First-principles data

formula, symmetry, method, result, experiment
Na2Mn3(AsO4)3, C2/c, r2SCAN+U, V/N 12.2 A^3/atom, -
tetragonal MnN2Ti, P4/mmm, r2SCAN meta-GGA, magnetization M 0.00 Bohr magnetons per atom, -
monoclinic MnO5V3, P21/m, r2SCAN+U, formation enthalpy -2.31 eV/atom, -
cubic GeRu2Zr, Fm-3m, DFT (PBE), magnetization M 0.00 Bohr magnetons per atom, -
hexagonal Al2Pt3Ti3, P63/mcm, DFT (PBE), magnetization M 0.00 Bohr magnetons per atom, -
Rb7Mn8F23, Amm2, PBE0, computed direct band gap 5.54 eV; mass density 4.00 g/cm^3, -
tetragonal CeLiOsSi2, P4/nmm, r2SCAN meta-GGA, maximum on-site magnetic moment 0.76 μ_B; magnetic polarization J 0.11 T; absolute value of the spin polarization at EF 21 %; ferromagnetic stabilization energy relative to the lowest competing magnetic order 0.0 meV per magnetic atom, -
orthorhombic GaLiO4Si, I212121, r2SCAN meta-GGA, magnetization M 0.00 Bohr magnetons per atom, -
triclinic B2ClO4Pr, P-1, r2SCAN+rVV10, bulk elastic modulus 87 GPa, -
tetragonal zinc cyanamide (ZnCN2), I-42d, r2SCAN+rVV10, formation enthalpy -0.17 eV/atom, -
rhombohedral Bi2Se2Te, R-3m, r2SCAN+D4, formation enthalpy -0.39 eV/atom, -
trigonal I6Mg2Zr, P3m1, r2SCAN+rVV10, formation enthalpy -1.13 eV/atom, -
tetragonal terbium phosphate, -, DFT (PBE), V/N 12.4 A^3/atom, volume = 12.18 Å³/atom (diffraction)
rhombohedral CoNiO3, R3, r2SCAN+rVV10, mass density 6.40 g/cm^3; energy relative to competing phases -5 meV atom⁻¹; E_coh 4.95 eV/atom, -
monoclinic LiO4YZr, P2/c, r2SCAN meta-GGA, formation enthalpy -3.44 eV/atom, -
triclinic BeH6MgNa2, P-1, r2SCAN meta-GGA, magnetization M 0.00 Bohr magnetons per atom, -
triclinic AuLaO6Se, P-1, "an optimally tuned hybrid (PBE-based, with a spin-orbit correction)", computed band gap indirectness (E_dir − Eg) from the optimally tuned hybrid 0.10 eV, -
tetragonal CoCsO2, P4/nmm, r2SCAN+U, V/N 17.5 A^3/atom, -
Sr2SiS4, P21/m, r2SCAN+rVV10, V/N 24.1 A^3/atom, -
Li5Zn4Pb, C2, r2SCAN meta-GGA, V/N 15.6 A^3/atom, -
rhombohedral sulfur tetrachloride (SCl4), R3m, r2SCAN+D4, V/N 27.3 A^3/atom, -
CaMn2P2, P-3m1, r2SCAN meta-GGA, formation enthalpy -0.99 eV/atom, -
cubic AsIrSe, P213, r2SCAN meta-GGA, elastic shear modulus 111 GPa; modulus of elasticity in tension 272 GPa, -
rhombohedral F3NaV, R-3c, "r2SCAN+U+rVV10 fit to orders, mean field", mean-field Néel temperature T_N from energy mapping 36 K, -
monoclinic Al2Mg2N4Sr, Cm, HSE06 hybrid DFT, V/N 12.3 A^3/atom, -
tetragonal Mn4Ni3Pt, I4/mmm, r2SCAN meta-GGA, mass density 9.67 g/cm^3; energy relative to competing phases 24 meV atom⁻¹; E_coh 4.45 eV/atom; DOS at EF 0.10 per eV per atom, -
RbCuF4, I4/mcm, HSE06 hybrid DFT, computed direct band gap 3.38 eV, -
orthorhombic FeO3V, Cmcm, r2SCAN+U, computed VBM–CBM gap 2.02 eV, -
rhombohedral B2BaMnO6, R-3, r2SCAN meta-GGA, magnetization M 0.00 Bohr magnetons per atom, -
RbTaF6, R-3m, G0W0 with spin-orbit coupling, computed VBM–CBM gap 10.96 eV, -
triclinic HMgNa3O8P2, P-1, r2SCAN meta-GGA, computed VBM–CBM gap 5.84 eV, -
Rb2LiGaF6, Fm-3m, r2SCAN meta-GGA, magnetization M 0.00 Bohr magnetons per atom, -